Within r2SCANh, Ru2MnGe [Fm-3m] is found to have a lattice constant a of 5.967 Å. When it is measured, a = 5.985 Å (powder).

Pb2(VO)3(SeO3)5 [Pnma] was studied in revPBE (remark: it relaxed far from the starting structure), where its lattice constant a equals 18.393 Å, its lattice constant b equals 11.018 Å and its lattice constant c equals 9.293 Å. Experiment gives Pb2(VO)3(SeO3)5 (Pnma) a = 17.013, b = 10.71, c = 9.059 Å (293 K, diffraction, on the paper's own axes).

monoclinic Tl$_{2}$SnS$_{3}$ [C2/m, no. 12] was studied in r2SCAN, where its lattice constant a equals 23.467 Å, its lattice constant b equals 3.874 Å, its lattice constant c equals 7.465 Å and its cell angle β equals 91.72 degrees.

Within HSE06, potassium red bronze (KMo$_{3}$O$_{9}$) is found to have a lattice constant a of 15.258 Å, a lattice constant b of 7.627 Å, a lattice constant c of 6.398 Å and a cell angle β of 92.74 degrees.

rock-salt barium oxide was studied in r2SCAN+D3, where its lattice constant a equals 5.524 Å. When it is measured, a = 5.52 Å (powder, X-ray diffraction).

Within RPBE, NaCl-type lanthanum monotelluride is found to have a lattice constant a of 6.547 Å. In experiments on it, a = 6.435 Å.

Within PBEsol, celestite (strontium sulfate) is found to have a lattice constant a of 8.327 Å, a lattice constant b of 5.339 Å and a lattice constant c of 6.858 Å. Experiment gives SrSO4 (Pnma) a = 8.354, b = 5.346, c = 6.867 Å (diffraction, on the paper's own axes).

Within vdW-DF2, cubic Nd$_{3}$Te$_{4}$ [I-43d, no. 220] is found to have a lattice constant a of 9.891 Å. In the lab, it shows a = 9.43 Å (Th3P4 type).

Within revPBE+D3, monoclinic Pb$_{4}$(BO$_{3}$)$_{2}$(SO$_{4}$) [P2$_{1}$/c, no. 14] (remark: D3 may have made this false) is found to have a lattice constant a of 7.027 Å, a lattice constant b of 16.143 Å, a lattice constant c of 9.856 Å and a cell angle β of 110.37 degrees.

chalcopyrite cadmium tin arsenide [I-42d, no. 122] was studied in r2SCAN, where its lattice constant a equals 6.142 Å and its lattice constant c equals 12.030 Å. Experimentally, it has a = 6.093, c = 11.936 Å (chalcopyrite, 300 K).

Within revPBE, orthorhombic BaTm$_{2}$ZnO$_{5}$ [Pnma, no. 62] is found to have a lattice constant a of 12.358 Å, a lattice constant b of 5.726 Å and a lattice constant c of 7.115 Å. Experimentally, BaTm2ZnO5 (Pnma) has a = 12.255, b = 5.678, c = 7.019 Å (diffraction, on the paper's own axes).

Within r2SCAN+rVV10, Zn2In2S5 [R3m] is found to have a lattice constant a of 3.864 Å and a lattice constant c of 45.492 Å. When it is measured, a = 3.85, c = 46.27 Å (diffraction).